Simulation summary

ScPb2NbO6 (space group Amm2) / evGW0@r²SCAN / calculated Eg: 4.29 eV; vs measured: ScPb2NbO6 (alloy, Pm-3m): band gap = 3.2 eV (optical absorption edge)
BaPdAgGa (space group R3m) / PBEsol / N(E) within ~0.2 eV of EF: 0.585 states/eV per atom / average Fermi velocity: 5.163 10⁵ m/s / Hill-averaged shear modulus GH: 19.87 GPa / Hill Young's modulus EH: 53.09 GPa / stiffness matrix element C11: 101.6 GPa / stiffness matrix element C12: 50.66 GPa
ScCo2In (space group Fm-3m) / optB86b-vdW / stiffness matrix element C44: 90.42 GPa / Hill-averaged Poisson ratio: 0.269 / vL (polycrystal): 5.601 km/s / vt (polycrystal): 3.150 km/s / Debye temperature from elastic constants: 427.4 K
EuAg2Zn2 (space group I4/mmm), on the lattice of CaAg2Zn2 / PBEsol+U / N(E) within ~0.2 eV of EF: 0.492 states/eV per atom / spin polarization P close to the Fermi level: 5.76 % / max. atomic spin moment ms: 6.742 μ_B
YRhTe (space group F-43m) / SevenNet-0 (machine-learned potential) / lowest zone-center optical phonon frequency (negative if imaginary): 131.0 cm-1
GaAl2As2Sb (space group Imm2) / PBEsol (remark: without LO-TO splitting) / highest phonon wavenumber at q = 0 (without LO–TO splitting): 347 cm-1
ordered Hg0.25Cd0.75O (space group Pmmm), -1.5% [010] uniaxial strain / WC / calculated Eg: 0.00 eV
SrCaZnN2 (space group I4mm) / HSE06 / volume: 17.7 Å^3/atom
Na2GeTeO6 (space group R-3) / MACE-MPA-0 (machine-learned potential) / stiffness matrix element C11: 255.8 GPa / stiffness matrix element C12: 97.11 GPa / stiffness matrix element C13: 60.95 GPa / stiffness matrix element C33: 246.8 GPa / stiffness matrix element C44: -399.3 GPa
KSnGaF6 (space group P312) / HSE06 / calculated lowest direct band-gap energy E_dir: 5.275 eV / reciprocal of the direction-averaged inverse hole effective mass: 1.137 m_0
SrAg2S2 (space group I4_1/amd) / PET-OMat-S (machine-learned potential) / bulk elastic modulus: 38 GPa
Mg2CdZn2Te5 (space group I-4m2) / PBE0-1/3+SOC / calculated lowest direct band-gap energy E_dir: 3.182 eV
Mn2CoAl (space group F-43m) / WC (remark: doubtful: the run may have ended in a false, metastable or unconverged electronic or spin state) / max. atomic spin moment ms: 3.203 μ_B
GaAlPSb (space group P-4m2) / r2SCAN / volume: 24.5 Å^3/atom
ε-Ag3Sn, biaxial ε∥ = +1%, (001) plane / SCAN+rVV10 / calculated Eg: 0.00 eV; vs measured: unstrained Ag3Sn (Pmmn): band gap = 0 eV (a metal, no gap)
Zr5Ga (space group Cmmm) / PBEsol / lowest zone-center optical phonon frequency (negative if imaginary): 88.66 cm-1
SiC (space group C2/m), -3.6% [100] uniaxial strain / r2SCAN / calculated lowest direct band-gap energy E_dir: 0.984 eV; vs measured: unstrained SiC (3C, F-43m): smallest direct gap = 6.0 eV (298 K)
MgLaNi2Ge2 (space group P-3m1) / HSE06 / calculated Eg: 0.00 eV
MgCdSSe (space group Pmm2), biaxial ε∥ = +0.8%, (010) plane / DD-RSH-CAM / calculated Eg: 3.14 eV
wurtzite ZnO, biaxial ε∥ = -3%, (10-10) plane / DD-PBE0 / calculated Eg: 2.96 eV; vs measured: unstrained ZnO (P63mc): band gap = 3.2 eV (bulk)
Al4BAs3Bi2 (space group R3m) / r2SCAN / ρ: 5.143 g cm⁻³ / average nearest-neighbor distance: 2.434 Å / length of lattice vector a: 4.095 Å / c lattice constant: 50.78 Å / Bi-site bond length averaged over the 4 nearest neighbours: 2.661 Å
zinc-blende InSb (space group F-43m), +1.2% uniaxial strain along [110] / SCAN / elastic strain energy: 0.759 meV per atom / uniaxial normal stress (compression negative): 0.746 GPa
Rh4AgLi (space group Pmmm), +1.2% shear deformation between [010] and [001] / MACE-MPA-0 (machine-learned potential) / lowest zone-center optical phonon frequency (negative if imaginary): 63.48 cm-1
Mn2Ge (space group P6_3/mmc) / HSE12 (remark: doubtful) / volume: 17.4 Å^3/atom